Task: estimate the r2SCAN+SOC result for a (100) slab of Ag₂Sn (I4/mmm) (thickness t = 9.1 Å) (remark: doubtful: it includes the strain energy of another functional's geometry).
Answer: surface energy per unit area 0.66 J m⁻²

Q: What does PBEsol give for substitutional Bi on the P site (site 2 of 2) in ordered NbAs₀.₅P₀.₅ (C2) (sublattice concentration 1/9)?
A: The theoretical energy separation between the highest filled and lowest empty states is 0.000 eV.

Q: What does PBEsol+D3(BJ) give for the (11-20) surface of RbGeSbBr6 (P312) (3.6 Å film)?
A: The CBM depth below vacuum is 3.59 eV.

Task: estimate the HSE06 result for a neutral Sn interstitial in SnZnO₂ (P1̄) (pure-element reservoirs, 32-atom supercell).
Answer: energy of formation 1.85 eV

Task: estimate the r2SCAN result for a (112̄0) slab of WTi₂VC₄ (R3m) (thickness t = 4.5 Å).
Answer: near-Fermi-level density of states (DOS, window half-width ≈ 0.2 eV) 0.521 states/eV per atom

Experimentally, undoped PbO2 (β, P42/mnm) has an optical gap of 1.7 eV.
Task: estimate the HSE06 result for substitutional Pt on the Pb site in alpha-PbO₂ (Pbcn) (sublattice concentration 1/8).
Answer: theoretical widest band gap in the vicinity of the Fermi level 0.217 eV and theoretical energy separation between the highest filled and lowest empty states 0.106 eV

Task: estimate the DD-r2SCANH result for spinel ZnGa2O4 (Fd-3m).
Answer: theoretical widest band gap in the vicinity of the Fermi level 5.645 eV and theoretical energy separation between the highest filled and lowest empty states 5.645 eV

In the lab, SnO2 (Pbcn) shows a band gap of 3.74 eV (film, optical transmission).
Task: estimate the DD-r2SCANH result for scrutinyite-type SnO₂.
Answer: theoretical widest band gap in the vicinity of the Fermi level 4.226 eV and theoretical energy separation between the highest filled and lowest empty states 4.226 eV

Q: What does r2SCAN+SOC give for a neutral Pd-on-Zr antisite defect in ZrPdAg (P6₃/mmc) (supercell of 36 atoms)?
A: The near-Fermi-level density of states (DOS, window half-width ≈ 0.4 eV) is 0.658 states/eV per atom.

Task: estimate the r2SCAN+D3(BJ) result for a sheet of NbFeSe2 (P21/c) (2 layers).
Answer: work function φ 4.71 eV

Q: What does HSE06 give for the (100) surface of Sc3Zn7Ga2 (C2/m) (4.2 Å film)?
A: The theoretical electronic band gap is 0.00 eV.

Q: What does HSEsol give for a (010) slab of Li₂PbO₃ (C2/c) (thickness t = 4.6 Å)?
A: The theoretical electronic band gap is 2.49 eV.

Task: estimate the HSE06 result for HfNi₆Zn (P6̄m2) (remark: doubtful).
Answer: ΔE_f -0.23 eV per atom

Task: estimate the r2SCAN result for a neutral Pd-on-La antisite defect (12-fold site) in La₂Pd₅Si₂ (P4/mmm) (supercell of 36 atoms).
Answer: mean outward displacement of first-shell atoms from the defect site -0.110 Å and largest displacement of a host atom 0.132 Å

Q: What does HSE06 give for a (101̄0) slab of Sc₆FeSe₂ (P6̄2m) (thickness t = 19.0 Å)?
A: The work function φ is 3.03 eV.

Task: estimate the vdW-DF3-opt1 result for PbGe₃ (I4̄2d) (remark: doubtful: it includes the strain energy of another functional's geometry).
Answer: ΔE_f 0.16 eV per atom